At the optB88-vdW level, orthorhombic Ni5In (Cmmm) shows a calculated VBM–CBM gap of 0.00 eV.
At the optB86b-vdW level, trigonal ordered Cd0.5Zn0.5S0.5Se0.5 (P3m1) shows a calculated VBM–CBM gap of 1.04 eV. In the lab, Cd0.5Zn0.5S0.5Se0.5 (wurtzite, P63mc) shows a band gap of 2.43 eV (film, 300 K, optical transmission).
According to TASK, monoclinic CuAgSi2N2O2 (Pm) has a calculated VBM–CBM gap of 2.01 eV.
At the HSE level, rhombohedral SrMg2Pd (R3m) shows a calculated VBM–CBM gap of 0.00 eV.
At the DFT-LDA level, CuVN2 (R-3m) shows a calculated VBM–CBM gap of 0.00 eV.
According to HSE, monoclinic YSc2In3S6 (C2/m) (in the unit cell of YSc2In3Se6) has a calculated VBM–CBM gap of 1.24 eV.
According to r²SCAN, monoclinic GaCuO2 (C2/m) has a calculated VBM–CBM gap of 1.27 eV. Experimentally, GaCuO2 (delafossite) has an optical gap of 3.6 eV (direct absorption edge).
According to HSE06+D3(BJ), TlSiS3 (P-31m) (+1.5% biaxial strain in the (0001) plane, other dimensions held) has a calculated VBM–CBM gap of 0.88 eV.
According to HSE, tetragonal Ti3Cu2 (I4/mmm) (in the unit cell of Zr3Cu2) has a calculated VBM–CBM gap of 0.00 eV.
At the HSE level, triclinic Ba3Sc2ZrS5O4 (P1) shows a calculated VBM–CBM gap of 2.91 eV.
At the HSE level, tetragonal ordered HgS0.6Te0.4 (I-4m2) shows a calculated VBM–CBM gap of 0.00 eV.
According to r²SCAN, tetragonal ordered LiIn0.5Ga0.5Se2 (I-42m) has a calculated VBM–CBM gap of 1.76 eV.
According to HSE, rhombohedral YAsO3 (R3m) (in the unit cell of InAsO3) has a calculated VBM–CBM gap of 5.62 eV.
At the rSCAN level, hexagonal KBeSb (P-6m2) shows a calculated VBM–CBM gap of 0.94 eV.
According to vdW-DF3-opt1, HfZrSe2Te2 (P-3m1) (+1% biaxial strain in the (0001) plane, other dimensions held) has a calculated VBM–CBM gap of 0.00 eV.
At the HSE12s level, chalcopyrite zinc tin diarsenide shows a calculated VBM–CBM gap of 0.79 eV. Experiment gives it a band gap of 0.75 eV.
At the HSE level, Rb2PtF4Cl2 (I4/mmm) shows a calculated VBM–CBM gap of 3.48 eV.
At the HSE level, tetragonal Ti2PdNiZn2In2 (P-4m2) (in the unit cell of Zr2PdNiZn2In2) shows a calculated VBM–CBM gap of 0.00 eV.
At the HSE level, monoclinic CuAlSTe (Cc) (ε_biax = +3% in the (001) plane) shows a calculated VBM–CBM gap of 2.37 eV.
At the AM05 level, rhombohedral MgPdO3 (R-3) shows a calculated VBM–CBM gap of 1.61 eV.
According to PBE0, trigonal ordered Ga0.5Al0.5P0.75Sb0.25 (P3m1) has a calculated VBM–CBM gap of 1.14 eV.
At the DD-r2SCANH level, low cristobalite (silicon(IV) oxide) shows a calculated VBM–CBM gap of 10.50 eV. Experiment gives SiO2 (amorphous, fused silica) a band gap of 9.0 eV (298 K).
According to HSE, orthorhombic TaAgInSn (Pmmm) has a calculated VBM–CBM gap of 0.00 eV.
At the LDA+SOC level, tetragonal FePdPt2 (P4/mmm) (uniaxially strained by +0.75% along [110]) shows a calculated VBM–CBM gap of 0.00 eV.